monoclinic PdAu₂Sn₄ [No. 12], (010) facet, slab thickness = 8.3 Å by vdW-DF3-opt2 -> theoretical band gap 0.0 eV
CdSnWO6 [P42nm], (100) surface, 4.8 Å film by HSE06 -> mean distance to the nearest neighbour 1.874 Å, distance between the film's outermost nuclei 5.052 Å, shortest distance between two atoms 1.768 Å
rhombohedral PtPbBi₆I₁₂ [No. 148], I-site Te (3-fold site), site fraction 1/24 by MACE-MPA-0+D3(BJ) (machine-learned potential) -> substitution energy 0.9 eV
cubic LaOH [No. 216] by r²SCAN -> formation energy -2.4 eV/atom
TaNbCN [P3m1], Pb substituting for Ta (next to 6 C), 1 in 12 by PET-OMAD-S (machine-learned potential) -> substitution energy 8.4 eV
delafossite AgAlO2 [R-3m], Rh substituting for Ag, 1 in 7 by LDA -> theoretical widest gap near the Fermi level 0.659 eV, theoretical gap between filled and empty levels 0.000 eV [lab value: undoped AgAlO2 (R-3m): optical gap 3.6 eV (powder, diffuse reflectance)]
tetragonal BaMoO₄ [No. 141], Mo-site vanadium, site fraction 1/8 by vdW-DF-cx -> net spin moment of the cell 1 μB, largest spin moment on one atom 0.251 μB
Zr2IrZn [P21/m], (001) surface, 12.2 Å film by SG4 -> theoretical band gap 0.0 eV